Calculations on Sr2CaS3 (Immm, no. 71) with r²SCAN+rVV10 yield a NN Ca–S separation of 2.88 Å and a NN Sr–S separation of 2.96 Å. Calculations on VOCl3 (Pnma) with r²SCAN+rVV10 shifted to the HSE06 gap yield a threshold energy for direct absorption of 1 per micrometer of 3.93 eV, a calculated absorption edge offset above E_g of 0.05 eV, a threshold energy for direct absorption of 10 per micrometer of 4.10 eV, a coefficient of direct absorption for 589 nm light of 0.00 per μm and a limiting efficiency of a 0.5-micrometre-thick solar cell based on the direct absorption spectrum of 0.1 %. With r²SCAN+rVV10, we obtain for C12H18F12FeN6Sb2 (R-3, no. 148) a principal EFG component V_zz at the Fe site of 0.173 ×10²¹ V/m², an electric field gradient asymmetry η at the iron nucleus of 0.00, a principal EFG component V_zz at the Sb site of -0.28 ×10²¹ V/m², an electric field gradient asymmetry η at the antimony nucleus of 0.00, an absolute value of the nuclear quadrupole coupling constant of antimony of 3.66 MHz and a highest NQR transition frequency for Sb of 1.10 MHz. With r²SCAN+rVV10 shifted to the HSE06 gap, we obtain for C20H18FeO (P2_1, no. 4) a threshold energy for direct absorption of 1 per micrometer of 4.09 eV, a calculated absorption edge offset above E_g of 0.05 eV, a threshold energy for direct absorption of 10 per micrometer of 5.91 eV, a coefficient of direct absorption for 589 nm light of 0.00 per μm and a limiting efficiency of a 0.5-micrometre-thick solar cell based on the direct absorption spectrum of 0.0 %. Calculations on Ca2YMoO6 (C2/m, no. 12) with HSE06 yield a calculated bandgap of 1.67 eV. With r²SCAN+U, we obtain for Na4Al3Cr(P2O7)4 (P1, no. 1) an oxygen 2p occupation number per atom of 5.1 and an occupied O 2p band centre relative to the VBM of -3.60 eV. With r2SCAN, we obtain for VMnFeGa (F-43m, no. 216) a μ_V of -1.59 μB, a μ_Mn of 3.43 μB and a μ_Fe of 2.78 μB. Experimentally, VMnFeGa (alloy, disordered L2_1-type Heusler, Fe/Mn mixed 50:50, Fm-3m) has an ordered moment of 0.81 μB (for Mn, 3 K, powder neutron diffraction). With r2SCAN, we obtain for ScZrIrPt (F-43m) a bulk elastic modulus of 173 GPa.